Relaxed structures from a DFT study of W on Al's site in LaAlO3 (R-3c)

They can include metastable forms and reference structures, such as a clean host or a free molecule. Learned potentials proposed many of the starting structures, and made any amorphous part.

A periodic cell (Al39La40O120W, charge +2, atomic moments summing to 0.9 μB), relaxed in r2SCAN:
200
Lattice="-2.6844 -4.6495 13.1107 8.0532 7.7492 8.7405 -13.4219 1.5498 4.3702" pbc="T T T"
W 0 0 0
O -2.861 -0.01 3.296
O -1.264 2.172 3.259
O 1.417 2.473 3.277
La -0.016 0.006 3.38
Al -2.692 1.549 4.377
Al -8.048 1.556 4.367
O -9.494 0.913 5.444
O -6.799 0.644 5.471
O -1.419 0.636 5.462
O -4.108 0.921 5.474
O 1.255 0.909 5.454
O -7.916 3.106 5.466
La -5.37 3.102 5.467
O -2.521 3.103 5.452
La -0.006 3.107 5.474
O 2.838 3.097 5.457
Al 2.667 4.636 6.548
Al -5.369 0.002 6.559
Al -0.002 0.001 6.571
Al -2.684 4.65 6.555
O -6.63 -0.916 7.65
O -3.945 -0.646 7.649
O -10.921 1.553 7.62
La -2.686 1.551 7.644
O -9.321 3.743 7.638
O -3.95 3.731 7.636
O 1.41 3.74 7.639
O -1.268 4.008 7.649
O 4.09 3.989 7.645
La 5.264 6.144 7.623
O -1.262 -0.917 7.654
O -9.307 -0.63 7.652
O -5.529 1.545 7.656
O -0.158 1.547 7.651
La -8.038 1.551 7.654
O -6.634 4.005 7.651
Al -2.683 -1.55 8.746
Al -8.053 -1.55 8.74
Al -10.744 3.102 8.735
Al -5.365 3.097 8.737
Al -0.001 3.1 8.738
O -4.104 -2.189 9.848
O -13.269 0.009 9.822
La -10.734 -0.001 9.84
O -7.891 -0.002 9.834
La -5.374 0.006 9.824
O -2.527 0.001 9.841
La 0.012 0.019 9.826
O -9.476 2.185 9.818
O -4.099 2.191 9.825
O 1.271 2.197 9.828
O -6.786 2.46 9.841
O -1.415 2.46 9.834
La -8.058 4.636 9.826
O -5.194 4.643 9.819
La -2.674 4.638 9.816
O 0.155 4.647 9.83
La 2.67 4.633 9.84
O -1.417 6.843 9.836
O 3.927 6.83 9.849
O 1.258 7.105 9.82
O -1.425 -2.47 9.854
O 6.557 7.139 9.853
Al -5.401 -3.079 10.907
Al -8.058 1.546 10.926
Al -2.683 1.573 10.917
Al 2.684 1.55 10.926
Al -5.373 6.156 10.902
Al 0.019 6.189 10.914
Al 5.328 6.181 10.95
O -3.952 -3.694 12.037
O -10.893 -1.556 12.023
O -0.161 -1.557 12.035
La -13.411 -1.544 12.007
La -8.067 -1.54 12.011
O -5.531 -1.549 12.017
La -2.66 -1.424 11.993
O -9.323 0.631 12.008
O 1.411 0.638 12.006
O -3.957 0.659 12.013
O -12.001 0.908 12.01
O -6.64 0.907 12.027
O -1.278 0.9 12.02
La -10.739 3.1 12.018
O -8.226 3.084 12.025
La -5.368 3.079 12.008
O -2.837 3.109 12.012
La 0 3.101 12.019
O 2.523 3.092 12.028
O -6.641 5.251 11.999
O -1.27 5.31 12.012
O 4.103 5.266 12.024
O 1.421 5.55 12.015
O -3.958 5.567 12.029
O -5.584 7.679 12.028
La -2.585 7.679 11.969
O -0.134 7.747 12.013
La 2.669 7.747 12.029
Al -10.737 0.006 13.107
Al -5.374 0.002 13.113
Al 0.006 0.016 13.115
Al -8.06 4.634 13.107
Al -2.68 4.648 13.109
Al 2.683 4.644 13.114
La -10.722 -3.096 14.191
O -7.919 -3.097 14.208
O -2.47 -3.029 14.193
O -9.475 -0.899 14.207
O -4.096 -0.918 14.193
O -6.784 -0.66 14.21
O -12.156 -0.617 14.197
O -1.412 -0.601 14.223
La -8.056 1.549 14.201
O -5.217 1.54 14.21
La 2.686 1.55 14.204
O -10.577 1.558 14.194
La -2.685 1.571 14.214
O 0.172 1.566 14.196
O -6.775 3.75 14.201
O -1.414 3.743 14.195
O 3.948 3.741 14.211
O -9.465 4.012 14.216
O -4.097 3.991 14.208
O 1.27 4.018 14.213
La -5.393 6.074 14.228
O -7.893 6.207 14.186
O -2.522 6.198 14.205
La 0.014 6.189 14.21
O 2.839 6.205 14.199
La 5.358 6.194 14.214
O -4.101 8.344 14.184
La -5.469 -3.029 14.253
Al -13.381 -1.531 15.271
Al -8.072 -1.539 15.307
Al -2.681 -1.506 15.319
Al -5.371 3.077 15.305
Al 0.004 3.104 15.295
Al -2.652 7.729 15.315
O -14.611 -2.489 16.368
O -9.311 -2.455 16.401
O -11.981 -2.18 16.373
O -6.636 -2.193 16.385
La -10.724 0.018 16.383
O -8.208 0.003 16.391
La -5.379 0.012 16.405
O -2.859 0.006 16.403
La 0.005 0.013 16.394
O -6.639 2.19 16.387
O -1.267 2.19 16.381
O -9.325 2.453 16.394
O -3.954 2.459 16.396
O 1.423 2.465 16.404
La -8.066 4.632 16.395
O -5.527 4.649 16.381
La -2.679 4.644 16.398
O 5.216 4.641 16.4
O -0.162 4.652 16.387
La 2.681 4.652 16.382
O -3.949 6.839 16.373
O -6.628 7.12 16.367
Al 2.691 1.548 17.487
Al -8.053 1.55 17.483
Al -2.688 1.553 17.485
Al -5.371 6.2 17.475
La -13.318 -1.495 18.598
O -6.785 0.642 18.572
O -1.419 0.644 18.57
O -12.143 0.66 18.577
O -9.463 0.911 18.583
O -4.103 0.918 18.585
O 1.268 0.907 18.583
O -7.895 3.103 18.571
La -5.366 3.099 18.576
O -2.524 3.105 18.565
La -0.015 3.099 18.566
O 2.868 3.097 18.602
O -4.108 5.295 18.572
O 1.254 5.28 18.569
O -6.791 5.567 18.568
O -1.424 5.566 18.572
Al -10.72 0.014 19.674
Al -8.051 4.649 19.651
Al -2.684 4.648 19.662
La -8.047 1.542 20.748
O -3.945 3.729 20.747
O -1.255 4.006 20.75
O -5.532 1.547 20.769
La -2.68 1.547 20.754
O -0.136 1.544 20.756
O -10.892 1.553 20.764
O -9.308 3.741 20.767
O 1.441 3.736 20.777
O -6.633 4.013 20.759
Al -5.361 3.101 21.844
Al -0.005 3.095 21.854
La -8.037 4.644 22.842
O -9.47 2.177 22.944
O -5.192 4.66 22.925
O -6.789 2.477 22.962

A periodic cell (Al15La16O48W, charge +3), relaxed in r2SCAN with forces of up to 0.23 eV/Å left:
80
Lattice="-5.3688 3.0997 8.7405 -5.3688 -3.0997 -8.7405 0 -6.1993 8.7405" pbc="T T T"
La -5.363 -3.071 -5.321
O -5.319 -4.603 -3.313
O -6.644 -2.253 -3.331
O -3.974 -2.299 -3.191
Al -5.38 -3.08 -2.187
O -6.797 -3.879 -1.215
La -7.95 -1.595 -1.152
La -5.38 -6.053 -1.147
La -2.815 -1.603 -1.138
O -4.116 -3.885 -1.028
O -5.419 -1.572 -1.048
Al -2.695 -4.63 -0.007
O -5.277 -7.673 1.002
O -6.629 -5.359 1.017
O -8.005 -3.03 1.026
O -2.582 -3.017 1.014
O -9.276 -0.68 0.979
O -3.903 -0.68 0.998
La -5.387 -3.087 1.106
O -3.953 -5.356 1.223
O -6.611 -0.748 1.219
O -1.225 -0.708 1.267
Al -5.379 -6.14 2.209
Al -2.728 -1.553 2.209
Al -8.025 -1.549 2.205
O -6.795 -7.019 3.122
O -9.517 -2.294 3.121
O -4.144 -2.348 3.124
O -4.122 -7.014 3.325
O -5.463 -4.675 3.349
La -8.045 -4.628 3.283
La -2.719 -4.617 3.283
O -8.121 -0.013 3.305
La -5.376 -0.008 3.279
O -2.772 -0.037 3.344
O -6.821 -2.373 3.359
O -1.462 -2.37 3.363
Al -2.694 -7.73 4.363
Al -5.379 -3.08 4.362
Al -0.009 -3.081 4.363
La -5.381 -6.154 5.449
O -7.984 -6.126 5.384
O -2.634 -6.147 5.421
O -9.294 -3.791 5.365
O -3.937 -3.787 5.367
La -8.04 -1.54 5.444
O -5.295 -1.487 5.379
La -2.714 -1.535 5.445
O -6.634 0.854 5.401
O -1.239 -3.867 5.608
O -6.611 -3.81 5.603
O -3.962 0.857 5.604
Al -8.028 -4.608 6.517
Al -2.732 -4.61 6.522
Al -5.378 -0.02 6.521
O -9.531 -5.454 7.454
O -4.147 -5.412 7.505
O -6.805 -0.804 7.505
La -5.365 -3.075 7.624
O -6.854 -5.481 7.727
O -1.481 -5.482 7.744
O -8.173 -3.143 7.711
O -2.75 -3.129 7.701
O -4.126 -0.799 7.71
O -5.479 1.509 7.727
Al -5.378 -6.18 8.732
W -0.009 -6.181 8.727
Al -2.694 -1.53 8.733
O -5.336 -4.59 9.776
O -6.641 -2.273 9.757
La -7.938 -4.554 9.863
La -2.806 -4.567 9.878
O -3.959 -2.283 9.941
La -5.372 -0.11 9.875
Al -5.378 -3.079 10.916
O -6.784 -3.86 11.92
O -5.441 -1.558 12.04
O -4.115 -3.91 12.058
Al -2.694 -4.631 13.103
La -5.391 -3.089 14.049

A periodic cell (Al39La40O120W, charge +3), relaxed in r2SCAN:
200
Lattice="-2.6844 -4.6495 13.1107 8.0532 7.7492 8.7405 -13.4219 1.5498 4.3702" pbc="T T T"
W 0.001 0.001 0
O -1.329 2.174 3.165
La -5.39 -0.003 3.295
O -2.865 -0.029 3.31
O 1.342 2.408 3.323
La 0.006 0.001 3.432
Al -2.686 1.546 4.373
Al -8.049 1.554 4.371
O -6.71 0.706 5.408
O -1.343 0.692 5.416
O -2.504 3.126 5.413
O 2.848 3.116 5.433
O -9.405 0.891 5.543
O 1.328 0.888 5.533
La -5.366 3.098 5.468
La -0.001 3.113 5.479
O -4.024 0.903 5.553
Al 2.662 4.634 6.546
Al -10.696 -0.022 6.587
Al -5.367 0.004 6.555
Al 0 0.001 6.585
Al -2.682 4.651 6.556
O -6.714 -0.891 7.557
O -1.34 -0.898 7.573
O -10.923 1.537 7.649
La -2.687 1.551 7.645
O -4.017 3.741 7.553
O -9.381 3.762 7.574
O 1.343 3.754 7.567
La 5.231 6.139 7.605
O -9.391 -0.692 7.723
O -4.027 -0.699 7.71
La -8.034 1.544 7.662
O -5.539 1.526 7.68
O -0.167 1.529 7.682
O -6.698 3.957 7.699
O -1.337 3.954 7.698
O 4.027 3.954 7.697
O 2.542 6.175 7.672
Al -8.051 -1.549 8.741
Al -2.681 -1.548 8.742
Al -10.738 3.103 8.743
Al -5.361 3.098 8.734
Al 0.002 3.1 8.74
O -1.342 -2.417 9.786
O -13.25 0.025 9.809
O -7.872 0.021 9.807
La -5.372 0.013 9.82
O -2.511 0.018 9.818
La 0.02 0.022 9.826
O -9.4 2.238 9.771
O -4.023 2.243 9.77
O 1.346 2.25 9.779
La -8.057 4.631 9.821
La -2.665 4.634 9.81
La 2.67 4.635 9.839
O -5.175 4.663 9.792
O 0.166 4.67 9.801
O -1.339 6.905 9.79
O 4.054 6.909 9.772
O -4.016 -2.216 9.937
La -10.718 -0.004 9.852
O -6.711 2.449 9.916
O -1.339 2.447 9.916
O 1.357 7.081 9.915
O 6.722 7.13 9.949
Al -5.408 -3.075 10.894
Al -8.052 1.551 10.927
Al -2.682 1.579 10.917
Al 2.687 1.551 10.926
Al -5.368 6.153 10.894
Al 0.025 6.186 10.915
Al 5.33 6.177 10.959
O 1.337 0.638 11.928
O -9.393 0.652 11.929
O -4.028 0.672 11.933
O -6.705 5.298 11.925
O -1.35 5.33 11.93
O 4.014 5.286 11.927
O -5.539 -1.573 12.042
La -13.409 -1.543 12.005
La -8.068 -1.537 12.011
La -2.679 -1.404 11.969
La -10.734 3.099 12.02
La -5.371 3.079 12.008
O -2.857 3.097 12.037
La 0 3.103 12.023
La -2.563 7.668 11.961
O -0.14 7.727 12.042
O -4.03 -3.773 12.095
O -10.904 -1.57 12.053
O -0.194 -1.597 12.067
O -12.075 0.857 12.078
O -6.71 0.856 12.082
O -1.351 0.851 12.075
O -8.227 3.078 12.05
O 2.505 3.066 12.057
O -4.038 5.538 12.092
O 1.339 5.492 12.076
O -5.588 7.727 12.059
Al -10.73 0.01 13.113
Al -5.369 0 13.113
Al 0.001 0.005 13.116
Al -8.051 4.647 13.106
Al 2.681 4.642 13.109
Al -2.681 4.651 13.109
O -4.013 -0.887 14.131
O -9.39 -0.84 14.148
O -6.698 3.802 14.147
O -1.339 3.796 14.14
O 4.025 3.795 14.145
O -4.02 8.424 14.127
La -10.714 -3.096 14.189
O -7.911 -3.076 14.181
O -2.461 -3.076 14.163
O -10.553 1.585 14.167
La -8.049 1.552 14.2
O -5.193 1.555 14.186
La -2.68 1.573 14.214
O 0.177 1.574 14.172
La 2.686 1.552 14.205
O -7.856 6.248 14.157
O -2.511 6.225 14.18
La 0.02 6.19 14.209
O 2.854 6.222 14.17
La 5.358 6.193 14.217
La -5.486 -3.017 14.26
O -6.701 -0.678 14.292
O -12.065 -0.633 14.295
O -1.347 -0.646 14.296
O -9.386 4.014 14.296
O -4.022 3.98 14.289
O 1.345 3.999 14.295
La -5.372 6.055 14.253
Al -13.38 -1.525 15.263
Al -8.075 -1.534 15.307
Al -2.683 -1.502 15.329
Al -5.368 3.073 15.306
Al 0.003 3.101 15.295
O -14.771 -2.479 16.275
O -9.405 -2.429 16.309
O -6.71 2.205 16.306
O -1.34 2.204 16.306
O -4.035 6.869 16.285
O -6.71 -2.253 16.433
La -10.719 0.018 16.384
O -8.216 -0.018 16.422
La -5.384 0.017 16.413
O -2.876 -0.012 16.431
La 0.002 0.017 16.399
O -9.396 2.402 16.444
La -8.07 4.633 16.398
O -5.539 4.634 16.404
La -2.678 4.64 16.404
O -0.178 4.632 16.414
O 5.2 4.627 16.413
La 2.669 4.657 16.37
O -6.708 7.07 16.437
O -12.104 -2.255 16.451
O -4.027 2.409 16.452
O 1.349 2.413 16.453
Al 2.687 1.548 17.479
Al -8.051 1.552 17.483
Al -2.69 1.554 17.488
Al -5.369 6.199 17.481
O -10.592 -1.523 18.55
O -12.078 0.698 18.526
O -6.712 0.697 18.525
O -1.352 0.696 18.523
O -7.882 3.123 18.541
O -2.51 3.126 18.542
O 1.342 5.345 18.499
O -4.021 5.352 18.512
La -13.281 -1.487 18.619
O 1.331 0.889 18.649
La -5.362 3.102 18.577
La -0.015 3.111 18.562
O 2.873 3.115 18.573
O -9.393 0.897 18.656
O -4.033 0.911 18.669
O -6.708 5.55 18.651
O -1.336 5.544 18.666
Al -8.05 4.651 19.637
Al -10.713 0.017 19.676
Al -2.683 4.649 19.668
La -8.049 1.538 20.743
O -4.027 3.75 20.669
O -9.38 3.765 20.688
O 1.354 3.762 20.679
O -10.899 1.535 20.79
O -5.546 1.526 20.809
La -2.684 1.554 20.756
O -1.341 3.947 20.816
O -6.708 3.959 20.808
Al -5.363 3.105 21.849
Al -0.001 3.098 21.851
La -8.056 4.649 22.789
O -9.392 2.244 22.898
O -5.185 4.681 22.913
O -6.72 2.477 23.058

A periodic cell (Al15La16O48W, charge +3), relaxed in r2SCAN with forces of up to 0.13 eV/Å left:
80
Lattice="-5.3688 3.0997 8.7405 -5.3688 -3.0997 -8.7405 0 -6.1993 8.7405" pbc="T T T"
La -5.367 -3.126 -5.32
Al -8.043 -1.569 -4.364
O -4.045 -2.428 -3.35
O -5.477 -4.699 -3.222
O -6.732 -2.355 -3.232
Al -5.36 -3.122 -2.177
La -2.788 -1.634 -1.157
La -5.362 -6.086 -1.128
O -3.983 -3.895 -1.136
La -7.925 -1.629 -1.128
O -5.273 -1.531 -1.148
O -6.65 -3.82 -0.979
Al -5.359 -0.019 0.007
O -1.398 -0.911 0.925
O -4.066 -5.584 0.964
O -6.778 -0.861 0.975
O -6.747 -5.455 1.15
La -5.358 -3.115 1.125
O -5.529 -7.838 1.186
O -8.169 -3.153 1.154
O -2.814 -3.176 1.175
O -9.46 -0.807 1.181
O -4.071 -0.811 1.157
Al -5.363 -6.179 2.22
Al -8.009 -1.591 2.221
Al -2.708 -1.589 2.217
O -3.994 -7.015 3.225
O -5.223 -4.606 3.213
O -6.633 -2.337 3.224
O -1.265 -2.326 3.196
O -7.936 0.02 3.221
O -2.526 0.042 3.179
La -8.017 -4.656 3.279
La -2.698 -4.655 3.29
La -5.359 -0.044 3.295
O -6.664 -6.879 3.412
O -9.328 -2.265 3.406
O -3.965 -2.247 3.429
Al -10.728 -3.119 4.376
Al -5.361 -3.119 4.378
Al -8.046 1.53 4.374
O -6.757 -3.99 5.326
O -1.393 -3.971 5.345
O -4.055 0.643 5.341
O -2.783 -6.259 5.529
La -5.359 -6.191 5.456
O -4.086 -3.898 5.53
La -8.028 -1.586 5.461
O -5.499 -1.628 5.54
La -2.7 -1.579 5.474
O -6.727 0.777 5.523
O -8.193 -6.279 5.575
O -9.456 -3.914 5.556
Al -8.011 -4.649 6.538
Al -2.711 -4.649 6.529
Al -5.358 -0.054 6.533
O -6.647 -5.428 7.596
O -1.258 -5.431 7.572
O -7.905 -3.06 7.577
La -5.361 -3.123 7.63
O -2.549 -3.087 7.595
O -3.973 -0.782 7.598
O -5.189 1.603 7.564
O -3.94 -5.378 7.777
O -9.322 -5.327 7.828
O -6.655 -0.654 7.786
Al -8.044 -1.569 8.747
Al -2.677 -1.571 8.745
W -5.359 3.079 8.747
O -4.071 -2.419 9.733
O -5.448 -4.706 9.901
La -7.931 -4.602 9.906
La -2.796 -4.609 9.883
O -6.736 -2.343 9.889
La -5.355 -0.152 9.879
Al -5.359 -3.118 10.932
O -3.986 -3.882 11.988
O -5.243 -1.538 11.975
O -6.677 -3.811 12.102
La -5.353 -3.111 14.07

A periodic cell (Al39La40O120W, charge +3), relaxed in r2SCAN:
200
Lattice="-2.6844 -4.6495 13.1107 8.0532 7.7492 8.7405 -13.4219 1.5498 4.3702" pbc="T T T"
W 0 0 -0.001
O -2.646 0.061 3.172
O 1.436 2.416 3.211
La -0.013 -0.005 3.431
O -1.235 2.33 3.406
Al -2.687 1.549 4.374
Al -8.053 1.555 4.368
O -9.532 0.782 5.324
O -4.13 0.754 5.321
O 1.243 0.78 5.354
O -6.828 0.67 5.518
O -1.439 0.661 5.51
O -2.703 3.035 5.545
O -8.078 3.052 5.538
La -5.364 3.097 5.464
La -0.01 3.115 5.487
O 2.662 3.053 5.521
Al 2.659 4.637 6.547
Al -5.369 -0.001 6.555
Al 0 0.001 6.585
Al -2.685 4.65 6.555
O -9.275 -0.677 7.588
O -3.917 -0.678 7.588
O -10.738 1.598 7.564
O -5.342 1.603 7.562
La -2.686 1.551 7.648
O 0.007 1.602 7.578
O -6.612 3.968 7.598
O -1.246 3.981 7.604
O 4.114 3.957 7.591
La 5.241 6.133 7.581
La -8.034 1.543 7.655
O -9.306 3.873 7.748
O -6.604 -0.764 7.786
O -1.233 -0.788 7.786
O -3.928 3.888 7.774
O 1.433 3.876 7.764
Al -8.053 -1.55 8.74
Al -2.686 -1.548 8.742
Al -10.74 3.103 8.742
Al -5.366 3.095 8.734
Al -0.001 3.1 8.741
O -4.136 -2.328 9.705
O -6.805 2.301 9.7
O -1.439 2.323 9.711
O 1.243 6.972 9.704
O 6.585 6.966 9.664
La -10.72 -0.002 9.845
La -5.377 0.007 9.824
La 0.018 0.018 9.83
La -8.057 4.63 9.816
La -2.676 4.633 9.819
La 2.671 4.632 9.836
O -1.461 -2.441 9.921
O -8.088 -0.055 9.911
O -13.439 -0.038 9.895
O -2.707 -0.046 9.906
O -9.493 2.235 9.88
O -4.125 2.225 9.879
O 1.248 2.227 9.879
O -5.398 4.577 9.909
O -0.011 4.59 9.914
O -1.439 6.866 9.88
O 3.926 6.866 9.891
Al -5.406 -3.075 10.893
Al -8.053 1.552 10.925
Al -2.684 1.577 10.916
Al 2.684 1.55 10.925
Al -5.368 6.153 10.889
Al 0.021 6.186 10.915
Al 5.328 6.175 10.954
O -3.894 -3.753 11.945
O -10.704 -1.488 11.933
O -5.331 -1.507 11.946
O 0.022 -1.499 11.943
O -8.011 3.16 11.933
O -2.664 3.164 11.939
O 2.71 3.158 11.933
O -5.332 7.817 11.923
O 0.01 7.802 11.937
La -13.405 -1.541 11.995
La -8.071 -1.532 12.008
La -2.676 -1.399 11.973
O -11.975 0.877 11.964
O -6.611 0.863 11.964
O -1.26 0.86 11.967
La -10.738 3.102 12.014
La -5.373 3.077 12.005
La 0.001 3.095 12.015
O -3.934 5.543 11.967
O 1.445 5.524 11.968
La -2.559 7.674 11.968
La 2.668 7.744 12.029
O -9.294 0.796 12.149
O -3.926 0.79 12.143
O 1.43 0.794 12.147
O -1.245 5.445 12.143
O -6.608 5.462 12.149
O 4.128 5.433 12.168
Al -10.735 0.007 13.109
Al -5.371 0 13.112
Al 0 0.006 13.113
Al -8.054 4.645 13.107
Al 2.682 4.643 13.111
Al -2.683 4.65 13.108
O -12.181 -0.782 14.053
O -6.809 -0.795 14.078
O -1.446 -0.813 14.071
O -9.483 3.855 14.073
O -4.127 3.86 14.078
O 1.241 3.854 14.072
La -10.722 -3.093 14.195
La 2.683 1.547 14.207
La -8.055 1.555 14.206
La -2.681 1.572 14.215
La -5.376 6.05 14.247
La 0.018 6.181 14.213
La 5.352 6.193 14.227
O -8.064 -3.152 14.284
O -2.722 -3.167 14.298
La -5.495 -3.024 14.252
O -9.498 -0.874 14.253
O -4.12 -0.893 14.253
O -10.763 1.493 14.286
O -5.39 1.486 14.281
O -0.043 1.49 14.287
O -6.793 3.79 14.253
O -1.444 3.787 14.257
O 3.921 3.772 14.256
O -8.075 6.149 14.278
O 2.65 6.138 14.287
O -2.722 6.157 14.274
O -4.16 8.403 14.275
Al -13.381 -1.525 15.266
Al -8.075 -1.536 15.306
Al -2.686 -1.503 15.331
Al -5.37 3.073 15.305
Al -0.001 3.098 15.295
Al -2.647 7.725 15.327
O -11.979 -2.216 16.33
O -6.614 -2.216 16.341
O -8.042 0.059 16.308
O -2.657 0.072 16.312
O -9.302 2.423 16.342
O -3.929 2.425 16.341
O 1.439 2.415 16.341
O -5.347 4.695 16.315
O 0.034 4.704 16.309
O 5.386 4.689 16.326
O -6.592 7.092 16.3
La -10.723 0.018 16.385
La -5.379 0.017 16.402
La 0.001 0.021 16.402
La -8.073 4.632 16.391
La -2.676 4.643 16.396
La 2.667 4.652 16.374
O -9.297 -2.321 16.517
O -6.614 2.327 16.51
O -1.249 2.349 16.52
O -3.917 6.977 16.516
O -14.638 -2.316 16.557
Al -8.053 1.55 17.48
Al 2.686 1.547 17.479
Al -2.688 1.555 17.486
Al -5.368 6.198 17.478
O -4.126 0.762 18.446
O -6.82 5.438 18.434
O -1.45 5.414 18.434
O -9.487 0.774 18.457
O 1.251 0.778 18.472
La -13.295 -1.482 18.642
O -12.167 0.693 18.63
O -6.808 0.668 18.618
O -1.442 0.682 18.623
O -8.061 3.048 18.643
La -5.367 3.098 18.574
La -0.023 3.108 18.565
O -4.137 5.328 18.633
O 1.222 5.327 18.632
O -2.713 3.046 18.659
O 2.684 3.052 18.657
Al -8.053 4.649 19.636
Al -10.713 0.013 19.674
Al -2.685 4.651 19.666
La -8.046 1.535 20.735
O -10.717 1.597 20.699
O -5.351 1.614 20.676
O 0.025 1.598 20.683
O -6.614 3.989 20.71
O -1.227 3.98 20.704
La -2.691 1.553 20.756
O -9.298 3.871 20.866
O -3.924 3.896 20.901
O 1.478 3.868 20.896
Al -5.366 3.101 21.847
Al 0 3.096 21.853
O -6.819 2.32 22.814
La -8.039 4.655 22.789
O -9.491 2.234 23.01
O -5.407 4.589 23.048

A periodic cell (Al15La16O48W, atomic moments summing to 2.8 μB), relaxed in r2SCAN:
80
Lattice="-5.3688 3.0997 8.7405 -5.3688 -3.0997 -8.7405 0 -6.1993 8.7405" pbc="T T T"
La -5.371 -3.092 -5.452
O -5.331 -4.566 -3.406
O -4.092 -2.188 -3.311
O -6.769 -2.3 -3.208
Al -5.354 -3.088 -2.216
La -5.369 -6.15 -1.154
O -3.941 -3.879 -1.229
O -6.622 -3.985 -1.121
La -8.007 -1.583 -1.142
La -2.676 -1.542 -1.13
O -5.378 -1.614 -1.024
Al -8.043 -4.639 -0.031
O -5.31 -7.479 0.908
O -8.055 -2.999 0.932
O -2.598 -2.982 0.916
La -5.354 -3.081 1.049
O -6.816 -0.613 1.028
O -4.081 -5.191 1.116
O -1.566 -0.542 1.137
O -6.786 -5.332 1.208
O -4.166 -0.785 1.212
O -9.452 -0.775 1.349
Al -5.357 -6.148 2.174
Al -8.015 -1.558 2.186
Al -2.707 -1.549 2.179
O -3.937 -7.019 3.113
O -6.579 -2.357 3.088
O -1.211 -2.302 3.109
O -6.63 -7.144 3.207
La -2.668 -4.654 3.236
La -8.035 -4.636 3.25
O -3.909 -2.519 3.249
La -5.369 0.025 3.237
O -9.253 -2.489 3.308
O -5.392 -4.751 3.422
O -8.003 -0.091 3.403
O -2.766 -0.095 3.415
Al -8.043 -7.739 4.34
Al -10.727 -3.091 4.339
Al -5.358 -3.089 4.34
O -7.954 -6.084 5.266
O -2.714 -6.089 5.276
O -5.323 -1.427 5.257
La -5.352 -6.204 5.443
O -6.808 -3.66 5.428
O -1.462 -3.692 5.371
La -8.048 -1.525 5.443
La -2.683 -1.545 5.43
O -4.088 0.966 5.472
O -9.504 -3.878 5.57
O -4.136 -3.823 5.591
O -6.778 0.839 5.565
Al -8.008 -4.628 6.501
Al -2.702 -4.621 6.494
Al -5.36 -0.031 6.506
O -1.264 -5.404 7.332
O -9.148 -5.636 7.544
O -6.549 -5.393 7.467
O -3.93 -0.846 7.472
La -5.363 -3.098 7.627
O -6.636 -0.988 7.564
O -3.899 -5.566 7.652
O -2.66 -3.179 7.748
O -8.118 -3.196 7.763
O -5.408 1.302 7.772
W -10.727 -6.189 8.71
Al -5.358 -6.19 8.709
Al -8.043 -1.539 8.709
O -5.337 -4.565 9.702
La -8.038 -4.639 9.807
La -2.708 -4.597 9.82
O -4.094 -2.194 9.801
La -5.343 -0.029 9.831
O -6.776 -2.298 9.907
Al -5.363 -3.092 10.894
O -3.948 -3.88 11.887
O -6.625 -3.989 11.99
O -5.386 -1.615 12.084
Al -8.042 -4.64 13.08
La -5.346 -3.087 14.134
